{"formula": "Janus SnSSe", "sg": "P3m1", "case": "at 4 GPa", "xc": "PBE+D3(BJ)", "remark": "without LO-TO splitting", "highest optical phonon frequency at Γ [cm^-1]": 314}
{"formula": "ZrTi2TaSi8", "sg": "C222", "xc": "PET-OMat-S (machine-learned potential)", "remark": "without LO-TO splitting", "highest optical phonon frequency at Γ [cm^-1]": 415}
{"formula": "hexagonal boron nitride", "sg": "No. 187", "case": "under +2.25% shear between [11̄00] and [0001]", "xc": "GFN1-xTB (tight binding)", "remark": "doubtful: differences from other cells or methods may come from unequal k-meshes, smearings or other settings; without LO-TO splitting", "highest optical phonon frequency at Γ [cm^-1]": 1255, "experiment": "unstrained BN (hexagonal, P63/mmc): highest zone-centre phonon = 1370 cm⁻¹ (Lorentz oscillator parameters from literature infrared data)"}
{"formula": "NaAg3I4", "sg": "P-43m", "xc": "PET-MAD-S 1.6 (machine-learned potential)", "remark": "without LO-TO splitting", "highest optical phonon frequency at Γ [cm^-1]": 160}
{"formula": "cinnabar mercury(II) telluride", "case": "fixed CdTe cell", "xc": "DFT (LDA)", "remark": "without LO-TO splitting", "highest optical phonon frequency at Γ [cm^-1]": 170, "experiment": "HgTe (zinc blende, F-43m): highest zone-centre phonon = 116 cm⁻¹ (film, 1.5 K, resonant Raman scattering)"}
{"formula": "hexagonal AsPtSr", "sg": "No. 194", "case": "[11̄00] axis strained by -3.6%, remaining dimensions unchanged", "xc": "DFT-PBE", "remark": "without LO-TO splitting", "highest optical phonon frequency at Γ [cm^-1]": 235}
{"formula": "hexagonal C₂GePb", "sg": "No. 187", "xc": "rVV10", "remark": "without LO-TO splitting", "highest optical phonon frequency at Γ [cm^-1]": 737}
{"formula": "NaTlSb2Se4", "sg": "C2/m", "case": "+1% uniaxial strain along [001]", "xc": "DFT-PBEsol", "remark": "without LO-TO splitting", "highest optical phonon frequency at Γ [cm^-1]": 176}
{"formula": "B2 MgSc", "sg": "No. 221", "case": "[110] axis strained uniaxially by +2%", "xc": "DFT-r2SCAN", "remark": "without LO-TO splitting", "highest optical phonon frequency at Γ [cm^-1]": 272}
{"formula": "Ca3Ag3P2Bi", "sg": "P-6", "xc": "DFT-PBEsol", "remark": "without LO-TO splitting", "highest optical phonon frequency at Γ [cm^-1]": 246}
{"formula": "rhombohedral ordered In₀.₂Al₀.₈N", "sg": "No. 166", "case": "-1.5% (0001) biaxial strain", "xc": "DFT-PBEsol", "remark": "without LO-TO splitting", "highest optical phonon frequency at Γ [cm^-1]": 811}
{"formula": "tetragonal Ge₂Si", "sg": "No. 119", "case": "+2% (001) biaxial strain", "xc": "DFT-r2SCAN", "remark": "without LO-TO splitting", "highest optical phonon frequency at Γ [cm^-1]": 397}
{"formula": "rhombohedral Mo₃N₅Zr₂", "sg": "No. 166", "xc": "MACE-MPA-0 (machine-learned potential)", "remark": "without LO-TO splitting", "highest optical phonon frequency at Γ [cm^-1]": 495}
{"formula": "orthorhombic ordered Si₀.₅Ge₀.₅", "sg": "No. 51", "case": "at 3 GPa", "xc": "SevenNet-l3i5 (machine-learned potential)", "remark": "without LO-TO splitting", "highest optical phonon frequency at Γ [cm^-1]": 476, "experiment": "Si0.5Ge0.5 (diamond-type random alloy, Fd-3m): highest zone-centre phonon = 490 cm⁻¹ (film, 300 K, Raman scattering)"}
{"formula": "tetragonal ordered Zr₀.₅Ti₀.₅O₂", "sg": "No. 115", "case": "at 12 GPa", "xc": "PET-MAD-S 1.6 (machine-learned potential)", "remark": "without LO-TO splitting", "highest optical phonon frequency at Γ [cm^-1]": 726, "experiment": "Zr0.5Ti0.5O2 (alloy, Pbcn) at ambient pressure: highest zone-centre phonon = 799 cm⁻¹ (Raman spectroscopy)"}
{"formula": "trigonal titanium disulphide", "sg": "No. 164", "case": "+1.5% (0001) biaxial strain", "xc": "GFN1-xTB (tight binding)", "remark": "doubtful: it relaxed to a cell whose proportions differ from the given one's by over 8%; without LO-TO splitting", "highest optical phonon frequency at Γ [cm^-1]": 307}